According to GAM, Ba2Sr2Mg4Si3Ge [I4mm, no. 107] has a volume per atom of 27.4 A^3/atom.
Experiment gives Nb3Sn (Pm-3n) a volume of 18.64 Å³/atom (diffraction). At the DFT-PBEsol level, A15 niobium-tin [Pm-3n, no. 223] shows a volume per atom of 18.2 A^3/atom.